* spinel cadmium indium oxide, at 4 GPa: HSE06 calculated smallest direct gap 2.727 eV
* CsPbCoH₆ (space group Cm, no. 8): PBEsol calculated smallest direct gap 1.566 eV
* CH₇N₇O₄ (space group Pc, no. 7), -1% biaxial strain in the (001) plane: HISS calculated smallest direct gap 4.407 eV
* SnTeS4 (space group P-1), +1% biaxial strain in the (100) plane, other dimensions held: vdW-DF-cx calculated smallest direct gap 0.945 eV
* 2H-tungsten(IV) selenide, +1.12% shear strain between [1-100] and [11-20]: GFN1-xTB (tight binding) calculated smallest direct gap 1.966 eV; vs expt.: unstrained WSe2 (2H, P63/mmc): smallest direct gap 1.71 eV (77 K, A exciton transition energy, exciton binding not added)
* MgInAsSe (space group R3m, no. 160): HSE06 calculated smallest direct gap 1.317 eV
* Cd₃HgTe₄ (space group Pmm2, no. 25): r²SCANh calculated smallest direct gap 1.147 eV; vs expt.: Cd0.75Hg0.25Te (alloy, F-43m): optical gap 1.03 eV (film, electrodeposited, annealed at 300 C, optical absorption)
* K₂GeF₆ (potassium germanium fluoride) (space group P3̄m1, no. 164), +2.4% biaxial strain in the (0001) plane: vdW-DF-cx calculated smallest direct gap 5.537 eV
* Ag₂Bi₂ZrO₄Se₂ (space group I4/mmm, no. 139): HSE06+D3(BJ) calculated smallest direct gap 1.984 eV
* CN (space group Pnnm), at 16 GPa: HSE06 calculated smallest direct gap 6.315 eV, hole mass (harmonic mean over directions) 0.649 m_e
* SiC (carborundum) (space group P3m1, no. 156): evGW@r²SCAN calculated smallest direct gap 4.069 eV; vs expt.: SiC (3C, F-43m): smallest direct gap 6.0 eV (298 K)
* Hf4Se2TeS5 (space group Cm): HSE06 calculated smallest direct gap 1.076 eV
* Ca₃V₂O₈ (tricalcium divanadate) (space group C2/m, no. 12), -0.75% uniaxial strain along [010]: GW (G0W0@r²SCAN) calculated smallest direct gap 6.004 eV; vs expt.: unstrained Ca3V2O8 (R3c): optical gap 3.5 eV (fundamental absorption boundary, optical absorption)
* C₃H₉ClSi (space group P2₁/m, no. 11), at 8 GPa: DD-r²SCANH calculated smallest direct gap 9.319 eV
* vacancy-ordered double perovskite cesium hexabromotellurate(IV) (space group Fm3̄m, no. 225): DD-PBE0 calculated smallest direct gap 3.680 eV
* AlIn₂GaP₃Sb (space group Pm, no. 6), +0.8% biaxial strain in the (001) plane: B3LYP calculated smallest direct gap 1.488 eV
* Lu₃NbO₇ (space group Cmcm, no. 63): AM05 calculated smallest direct gap 2.744 eV; vs expt.: Lu3NbO7 (alloy, Fm-3m): band gap 3.8 eV (absorption edge in optical transmission)
* CdZn₄Se₃Te₂ (space group Cm, no. 8), +1.6% biaxial strain in the (001) plane, other dimensions held: vdW-DF-cx calculated smallest direct gap 0.536 eV
* Sr₄CuAuSb₂ (space group P4/mmm, no. 123): optB88-vdW calculated smallest direct gap 0.399 eV
* Na₂YBiO₄ (space group P2/m, no. 10): HSE06 calculated smallest direct gap 3.443 eV, hole mass (harmonic mean over directions) 0.987 m_e
* K₄Au₂PBi (space group Amm2, no. 38), -2% uniaxial strain along [100]: LDA calculated smallest direct gap 0.913 eV
* COTe (space group R3m, no. 160): r²SCAN calculated smallest direct gap 3.342 eV
* orthorhombic potassium metaniobate: HSE06 calculated smallest direct gap 4.547 eV
* Ag₃AsS₄ (silver tetrathioarsenate) (space group Pmn2₁, no. 31): PBE0 calculated smallest direct gap 2.311 eV
* B₃P₂As (space group Pmm2, no. 25), at 16 GPa: SCAN0 calculated smallest direct gap 2.670 eV
* K₂Ga₂As₃ (space group P2₁/c, no. 14), +0.75% uniaxial strain along [100]: HSE06 calculated smallest direct gap 1.798 eV, hole mass (harmonic mean over directions) 0.393 m_e, energy relative to the unstrained cell 0.311 meV/atom, uniaxial stress, positive in tension 0.499 GPa
* SrAsH (space group R3m, no. 160), +1.5% biaxial strain in the (0001) plane, other dimensions held: B1WC calculated smallest direct gap 2.308 eV, median energy of the optical transitions 5.365 eV
* C₆H₁₀Cl₄N₄Pt (space group P1̄, no. 2), at 3 GPa: HSE06+D3 calculated smallest direct gap 4.033 eV
* Ga₄Al₃Sb₃As₄ (space group Imm2, no. 44): HSE06 calculated smallest direct gap 1.035 eV
* BaSrHgSn (space group F4̄3m, no. 216): HSE06 calculated smallest direct gap 0.709 eV
* Be₂Zn₃SSe₄ (space group R3m, no. 160): r²SCAN+D3(BJ) calculated smallest direct gap 2.590 eV
* In2GaP2As (space group Cm): B3LYP calculated smallest direct gap 1.392 eV